First-principles data

DFT-HSE06 predicts that orthorhombic antiperovskite Ba₃OSi has a calculated smallest direct band-gap energy E_g,dir of 0.47 eV and a calculated band gap in the presence of spin-orbit coupling of 0.48 eV. In experiments on it, the band gap is 0.62 eV (orthorhombic inverse perovskite, ceramic, 300 K, diffuse reflectance).
r2SCAN+U predicts that Al₄Cu₃O₈ (space group P2₁/c) has a calculated smallest direct band-gap energy E_g,dir of 1.26 eV.
DFT-HSE06 predicts that Be₃CdSe₄ (space group P2₁) has a calculated smallest direct band-gap energy E_g,dir of 3.73 eV.
DFT-HSE06 predicts that PtSrTe (space group P2₁3) has a calculated smallest direct band-gap energy E_g,dir of 0.45 eV and a calculated band gap in the presence of spin-orbit coupling of 0.35 eV.
DFT-HSE06 gives Ta2O5 (space group C2/m) a calculated smallest direct band-gap energy E_g,dir of 4.15 eV. Measurements on Ta2O5 (Amm2) find a band gap of 4.0 eV (powder, diffuse reflectance).
HSEsol gives Al₂SnTe (space group I-42d) a calculated smallest direct band-gap energy E_g,dir of 1.65 eV, a calculated band gap in the presence of spin-orbit coupling of 1.38 eV, a density ρ of 4.21 g/cm^3 and a ΔE vs. competing phases of 72 meV/atom.
DFT-HSE06 gives Be₃CdTe₄ (space group I-42m) a calculated smallest direct band-gap energy E_g,dir of 2.78 eV.
DFT-HSE06 predicts that Ag₇EuGaSe₈Sn₃Te₄ (space group P1) has a calculated smallest direct band-gap energy E_g,dir of 0.78 eV.
DFT-HSE06 predicts that Be4TeSe3 (space group I-42m) has a calculated smallest direct band-gap energy E_g,dir of 3.09 eV and a calculated band gap in the presence of spin-orbit coupling of 2.88 eV.
DFT-HSE06 predicts that BiCu₃O₄Pb (space group P2/c) has a calculated smallest direct band-gap energy E_g,dir of 1.67 eV, a calculated band gap in the presence of spin-orbit coupling of 1.59 eV, a density ρ of 7.36 g/cm^3 and a ΔE vs. competing phases of 56 meV/atom.
DFT-HSE06 gives AgK₃Te (space group R3c) a calculated smallest direct band-gap energy E_g,dir of 2.12 eV and a calculated band gap in the presence of spin-orbit coupling of 2.05 eV.
DFT-HSE06 predicts that O₁₄P₅Sc (space group Pnma) has a calculated smallest direct band-gap energy E_g,dir of 6.56 eV.
r2SCAN+rVV10 gives Mg₃SiTe (space group P6₃mc) a calculated smallest direct band-gap energy E_g,dir of 1.69 eV.
DFT-HSE06 predicts that GeS₂Sr₄ (space group I4₁/amd) has a calculated smallest direct band-gap energy E_g,dir of 0.87 eV and a calculated band gap in the presence of spin-orbit coupling of 0.85 eV.
DFT-HSE06 gives Co₂Hf₂SnTe (space group P-4m2) a calculated smallest direct band-gap energy E_g,dir of 1.34 eV.
DFT-HSE06 predicts that Br₆Li₂Pa (space group Pnnm) has a calculated smallest direct band-gap energy E_g,dir of 3.37 eV and a calculated band gap in the presence of spin-orbit coupling of 3.12 eV.
DFT-HSE06 predicts that ordered Sn₀.₅Ge₀.₅Te (space group Pmn2₁) has a calculated smallest direct band-gap energy E_g,dir of 0.63 eV and a calculated band gap in the presence of spin-orbit coupling of 0.15 eV.
DFT-HSE06 predicts that Li₄MgS₅Zn₂ (space group P-4m2) has a calculated smallest direct band-gap energy E_g,dir of 3.79 eV.
DFT-HSE06 gives Ce₄O₁₁Tl₂ (space group P2₁/c) a calculated smallest direct band-gap energy E_g,dir of 3.08 eV.
DFT-HSE06 gives ordered Zr₀.₂₅Ti₀.₇₅O₂ (space group C222) a calculated smallest direct band-gap energy E_g,dir of 3.78 eV and a calculated band gap in the presence of spin-orbit coupling of 3.78 eV.
DFT-HSE06 gives NO₄Sc (space group I4/m) a calculated smallest direct band-gap energy E_g,dir of 4.98 eV.
DFT-HSE06 gives As₆Ge₄HgIn₄Si₅ (space group Cc) a calculated smallest direct band-gap energy E_g,dir of 0.94 eV.
DFT-r2SCAN predicts that Ag2Hg2SiSeS4 (space group P1) has a calculated smallest direct band-gap energy E_g,dir of 0.92 eV.
DFT-HSE06 gives LiS₂Sb (space group Pnma) a calculated smallest direct band-gap energy E_g,dir of 2.40 eV.
DFT-HSE06 predicts that calcium ferrite-type MgAl2O4 (space group Pnma) has a calculated smallest direct band-gap energy E_g,dir of 7.14 eV.
DFT-HSE06 gives Cl₈CsK₃Sn₂ (space group P1) a calculated smallest direct band-gap energy E_g,dir of 4.82 eV and a calculated band gap in the presence of spin-orbit coupling of 4.69 eV.
DFT-HSE06 predicts that O₇Sn₃Zn (space group P-1) has a calculated smallest direct band-gap energy E_g,dir of 2.92 eV and a calculated band gap in the presence of spin-orbit coupling of 2.87 eV.
DFT-HSE06 predicts that Cd₂O₄Si (space group R-3) has a calculated smallest direct band-gap energy E_g,dir of 3.45 eV, a calculated band gap in the presence of spin-orbit coupling of 3.45 eV, a density ρ of 4.87 g/cm^3 and a ΔE vs. competing phases of 28 meV/atom.
DFT-HSE06 gives AsB₂P (space group R3m) a calculated smallest direct band-gap energy E_g,dir of 3.40 eV and a calculated band gap in the presence of spin-orbit coupling of 1.46 eV.
DFT-HSE06 gives ScSe₆TlZr₂ (space group P-31m) a calculated smallest direct band-gap energy E_g,dir of 2.09 eV and a calculated band gap in the presence of spin-orbit coupling of 1.17 eV.
DFT-HSE06 gives AlH₆MgNa (space group P-31c) a calculated smallest direct band-gap energy E_g,dir of 4.77 eV.
DFT-r2SCAN predicts that Br₄F₂Hf₃N₆S₈W₄Zr₃ (space group R3) has a calculated smallest direct band-gap energy E_g,dir of 1.61 eV.